| Formula | Symmetry | System | Functional | Remark | Result | measured |
|---|---|---|---|---|---|---|
| C$_{4}$Ga$_{3}$Zr$_{2}$ | P6$_{3}$/mmc | - | r2SCAN meta-GGA | - | shear modulus G 140 GPa; Young's modulus E 335 GPa | - |
| CdIn4Sb4Se | R3m | interstitial Cl | the study of a defect (r²SCAN+rVV10, against HSE06's band edges) | - | ΔE$_{f}$ of the defect at midgap under optimal growth conditions for its formation 1.39 eV; interstitial E$_{f}$ at E$_{F}$ = E$_{g}$/2 (elemental chemical potential) -0.48 eV | - |
| BeMgO$_{2}$ | I$\bar{4}$2d | - | r2SCAN meta-GGA | - | bulk elastic modulus 164 GPa | - |
| Cd$_{7}$Hg$_{8}$S$_{8}$TcTe$_{8}$ | P1 | - | r2SCAN meta-GGA | - | shear modulus G 14 GPa; Young's modulus E 38 GPa | - |
| TiP$_{2}$ (titanium diphosphide) | Pnma | (210) surface plane | r2SCAN meta-GGA | on (210), nearest to P | energy barrier for N$_{2}$ dissociation from the molecularly adsorbed state (r²SCAN) 2.57 eV; activation barrier E$_{a}$ for dissociative adsorption of N$_{2}$(g) calculated with the r2SCAN functional 1.95 eV; adsorption energy ΔE$_{ads}$ of N$_{2}$ dissociated into neighboring fragments, calculated with r2SCAN 1.02 eV; transition-state (TS) energy for N$_{2}$ splitting at the r2SCAN level 1.954 eV | - |
| Sr3Ni4Ge4 | Immm | - | r2SCAN meta-GGA | - | density 6.02 g/cm3; decomposition energy ΔE$_{d}$ (compound minus competing phases) 58 meV atom⁻¹; cohesive energy of the solid 4.07 eV per atom; N(E$_{F}$) 0.55 per eV per atom | - |
| Bi$_{4}$Sc$_{5}$Se | I4/mmm | - | r²SCAN+rVV10 | - | average volume per atom 25.5 Å³/atom | - |
| orthorhombic yttrium tungstate | - | - | r²SCAN+U | - | calculated band gap E$_{g}$ 5.16 eV | - |
| Ag$_{2}$CdSeSnTe$_{3}$ | Cm | - | r²SCAN+rVV10 | - | net spin moment 0.00 μ_B/atom | - |
| As7 In24 Re1 Se24 | P1, triclinic | - | HSE06 hybrid DFT | - | calculated band gap E$_{g}$ 0.91 eV | - |
| NaP$_{2}$S$_{6}$Tb | P$\bar{1}$ | - | r2SCAN meta-GGA | - | ε$_{STH}$ − ε$_{VBM}$ 0.50 eV; E$_{ST}$ (hole) 0.19 eV | - |
| corundum-type Mg$_{4}$O$_{9}$Ta$_{2}$ | P$\bar{3}$c1 | - | r2SCAN meta-GGA | - | formation energy -3.11 eV per atom | - |
| L12 uranium trialuminide | - | ISPIN = 1 | r2SCAN meta-GGA | - | formation energy -0.08 eV per atom | UAl3 (Pm-3m): formation enthalpy = -0.2732 eV/atom (powder, 293 K, acid solution calorimetry) |
| Ge$_{3}$Pt$_{2}$Y$_{3}$ | Cmcm | interstitial He atom | r2SCAN meta-GGA | in a cell of 32 atoms | binding energy for single-He insertion -1.45 eV; relaxation volume Ω$_{rel}$ of an interstitial helium atom 3.3 Å3 | - |
| Ag$_{2}$C$_{2}$O$_{6}$Zn | R$\bar{3}$ | Ga at the C position | the study of a defect (r²SCAN, against HSE06's band edges, with one trapped carrier's self-interaction removed) | - | ΔE$_{f}$ of the defect at midgap under optimal growth conditions for its formation 2.55 eV | - |
| (100) BaOs$_{4}$Sb$_{12}$ skutterudite surface | - | - | r2SCAN meta-GGA | - | surface energy 0.89 J/m2 | - |
| (11$\bar{2}$0) CaGa$_{5}$ surface | P6/mmm | - | DFT-LDA | - | surface energy 0.44 J/m2 | - |
| Mo$_{2}$O$_{36}$Sc$_{18}$Se | P$\bar{3}$ | - | r²SCANh | - | formation energy -3.42 eV per atom | - |
| GdBiTe3 | R3m | - | HSE06+D3 | the magnetic order is undecided | largest atom-resolved magnetic moment 7.05 μB; magnetic polarization J 0.00 T | - |
| N$_{2}$SiZr$_{4}$ | Cmcm | - | DFT (PBEsol) | - | shear modulus G 100 GPa; Young's modulus E 254 GPa | - |
| orthorhombic distrontium silicide | Pnma | - | r²SCAN+rVV10 | - | calculated band gap E$_{g}$ 0.59 eV | - |
| ilmenite-type MgSnO3 | R-3 | - | r²SCAN+rVV10 | - | average volume per atom 11.2 Å³/atom | - |
| Cu$_{2}$In$_{2}$S$_{5}$Zn | Cm | - | DD-r²SCANH with spin-orbit coupling | - | calculated band gap E$_{g}$ 1.19 eV | - |
| malayaite (CaO$_{5}$SiSn) | - | - | r²SCAN, with faces that a learned potential relaxed and DFT didn't | - | formation energy of a 5 nm nanoparticle from MLIP-relaxed slabs (no DFT relaxation) -2.608 eV per atom | - |